{"compound": "Co9Se8", "space_group": "Fm-3m", "method": "PBEsol+DMFT at 600 K with a fixed double counting, paramagnetic", "energy gap from paramagnetic DMFT [eV]": 0.0, "mass renormalisation factor within DMFT": 1.6, "Sommerfeld parameter γ per f.u. in dynamical mean-field theory (DMFT) [mJ/(mol K²)]": 34.6, "largest DMFT instantaneous local moment m_inst along the spin quantisation axis [μB]": 1.51, "max. long-lived local moment mz (DMFT, PM phase) [μB]": 0.3}
{"compound": "VNiK2Cl6", "space_group": "R-3, no. 148", "method": "r2SCAN+U", "mean atomic volume [Å^3/atom]": 23.4}
{"compound": "Ta2PdS6", "space_group": "C2/m, no. 12", "method": "r2SCAN+rVV10", "mean atomic volume [Å^3/atom]": 19.5, "experimental value": "volume = 19.25 Å³/atom (diffraction)"}
{"compound": "AlTl2F5", "space_group": "Cmcm, no. 63", "method": "r2SCAN meta-GGA", "density [g/cm^3]": 6.04, "energy above the lowest-energy combination of other phases [meV atom⁻¹]": 12}
{"compound": "IrMnHf2", "space_group": "Cmcm, no. 63", "system": "element: H", "method": "r2SCAN meta-GGA", "average H binding energy at interstitial sites [eV/atom]": 0.29, "volumetric strain ΔV/V0 due to filling with H [%]": 14.9, "inserted H per f.u.": 2, "ΔE vs. competing phases (H-filled host) [meV atom⁻¹]": 118, "absolute value of the volume change per inserted hydrogen atom [Å^3]": 4.9}
{"compound": "Na2CdS2", "space_group": "Pbcn", "method": "r2SCAN+rVV10", "mean atomic volume [Å^3/atom]": 23.4}
{"compound": "TaCrCo2O6", "space_group": "R3, no. 146", "method": "HSE06 hybrid DFT", "HSE06 band gap [eV]": 3.62}
{"compound": "CsBiF6", "space_group": "R-3m", "method": "a learned potential, harmonic, on a structure that the potential relaxed and DFT didn't", "wavenumber of the lowest-lying q = 0 optical phonon computed with an ML potential (negative for an unstable mode) [cm^-1]": 7, "highest Γ-point phonon frequency without LO-TO splitting (machine-learning potential) [cm^-1]": 597, "lowest phonon frequency at cell-doubling wavevectors from a machine-learning potential (negative if imaginary) [cm^-1]": -33, "frequency of the most unstable phonon mode with a machine-learned interatomic potential (negative, or 0 if all modes are stable) [cm^-1]": -33, "maximum phonon frequency (machine-learning potential) [cm^-1]": 625}
{"compound": "Li2CdSnS4", "space_group": "Pmn21", "method": "an optimally tuned hybrid (PBE-based, with a spin-orbit correction)", "computed direct–fundamental bandgap difference (optimally tuned hybrid functional) [eV]": 0.00}
{"compound": "V2LiNaO6", "space_group": "C2, no. 5", "system": "spin polarisation off", "method": "r2SCAN meta-GGA", "ΔEf [eV/atom]": -2.51}
{"compound": "ZrV4N5", "space_group": "R-3m", "system": "no spin", "method": "DFT (PBE)", "bulk modulus B0 [GPa]": 290}
{"compound": "Ta3C2", "space_group": "Fddd", "method": "DFT (PBE)", "ΔEf [eV/atom]": -0.59}
{"compound": "PdLi2Cl4", "space_group": "C2/m, no. 12", "method": "HSEsol", "mean atomic volume [Å^3/atom]": 19.8}
{"compound": "In2Tl5Cs7", "space_group": "Cm, no. 8", "method": "DFT (PBE)", "density [g/cm^3]": 4.54, "energy above the lowest-energy combination of other phases [meV atom⁻¹]": 29, "cohesive energy of the solid [eV/atom]": 1.51}
{"compound": "calcite-type AlBO3", "space_group": "R-3c", "method": "r2SCAN meta-GGA", "bulk modulus B0 [GPa]": 227, "experimental value": "bulk modulus = 207.2 GPa (synchrotron powder XRD in a diamond anvil cell at room temperature)"}
{"compound": "FeMgLa2O6", "space_group": "P21/c, no. 14", "method": "DFT (PBE)", "net spin moment [Bohr magnetons per atom]": 0.40}